Crystal  Space group  Case  Functional  Result  measured
lithium manganese fluoride LiMnF3  R3c, rhombohedral  -  HSE  calculated minimum direct band gap 5.70 eV  -
potassium neodymium arsenide K11Nd2As3  P-3m1, trigonal  -  r²SCAN  formation energy from the elements -0.45 eV atom⁻¹  -
Cs4IBr3  Im-3m, cubic  -  rev-vdW-DF2  cell volume per atom 41.2 Å3/atom  -
cesium lithium thallium fluoride Cs2LiTlF6  Fm-3m, cubic  -  HSEsol  formation energy from the elements -2.56 eV atom⁻¹  -
GeSi2O6  C2, monoclinic  -  r²SCAN  cell volume per atom 12.9 Å3/atom  -
rhombohedral CoZrF6  R-3, rhombohedral  -  r2SCAN+U  net spin moment 0.00 μB/atom  -
palladium aluminum germanide Pd6Al2Ge  P-62m, hexagonal  -  r²SCAN  cell volume per atom 14.7 Å3/atom  -
intermetallic Hf5Pt3  P6_3/mcm, hexagonal  -  r²SCAN  cell volume per atom 19.3 Å3/atom  -
lithium calcium vanadium oxide LiCaVO4  I2_12_12_1, orthorhombic  -  r2SCAN+U  D_calc 3.17 g/cm3; signed distance to the hull of all other phases (positive above) 24 meV/atom  -
barium calcium arsenide BaCa2As2  P-3m1, trigonal  -  DD-r2SCANH with spin-orbit coupling  calculated band gap 2.43 eV  -
europium iridium phosphide EuIr3P  I4/mmm, tetragonal  -  r²SCAN  net spin moment 1.28 μB/atom  -
(ClO2F)(ClF)  P1  -  r2SCAN+rVV10  signed distance to the hull of all other phases (positive above) 36 meV/atom  -
TlInO2F2  F222, orthorhombic  -  r²SCAN  D_calc 8.04 g/cm3; signed distance to the hull of all other phases (positive above) 1 meV/atom; cohesive energy Ec 3.83 eV atom⁻¹  -
intermetallic PdAu3Bi2  R-3m, rhombohedral  -  r²SCAN  formation energy from the elements -0.01 eV atom⁻¹  -
K2OsO2(OH)4  I4mm, tetragonal  -  r2SCAN+rVV10  cell volume per atom 11.3 Å3/atom  K2OsO2(OH)4 (I4/mmm): volume = 11.30 Å³/atom (173 K, diffraction)
NiTeO3·H2O  Pmn2_1, orthorhombic  -  r2SCAN+U  cell volume per atom 12.8 Å3/atom  -
zirconium tin antimonide Zr5Sn3Sb  Cmcm, orthorhombic  -  r²SCAN  net spin moment 0.00 μB/atom  -
BaHCl  P4/nmm, tetragonal  -  G0W0 with the Bethe-Salpeter equation (from r2SCAN)  calculated optical gap E_opt from G_0W_0 plus the Bethe-Salpeter equation 5.24 eV; lowest direct exciton energy (G0W0+BSE) 5.24 eV; calculated exciton binding energy Eb accounted for in the optical band gap 0.51 eV  -
rubidium manganese iron sulfide RbMnFeS3  C222_1, orthorhombic  compare: mixture  RPBE  volume V from the Hammer–Hansen–Nørskov functional (RPBE) 28.33 Å3/atom; formation energy computed using the RPBE functional -0.831 eV atom⁻¹; maximum local magnetic moment (RPBE) 3.10 Bohr magnetons  -
RbNi(SO4)2  P-3, trigonal  -  r2SCAN+U  cell volume per atom 13.8 Å3/atom  -
double perovskite Pb2MgTeO6  Fm-3m, cubic  -  r²SCAN  ε_elec from r2SCAN 5.12  -
PbTiO3  Fd-3m  no spin  GGA-PBE  D_calc 7.27 g/cm3; cohesive energy Ec 5.64 eV atom⁻¹; D(EF) 0.48 per eV per atom  PbTiO3 (P4mm): density = 7.9 g/cm³ (single crystal)
cesium potassium rhodium chloride Cs2KRhCl6  Fm-3m, cubic  -  GGA-PBE  cell volume per atom 31.5 Å3/atom  -
HgFeO2  P21/c  -  r2SCAN+U  maximum local magnetic moment 3.94 Bohr magnetons; saturation magnetisation μ_0M_s 0.00 T; energy of the lowest non-ferromagnetic order relative to the ferromagnetic state -115 meV per magnetic atom  -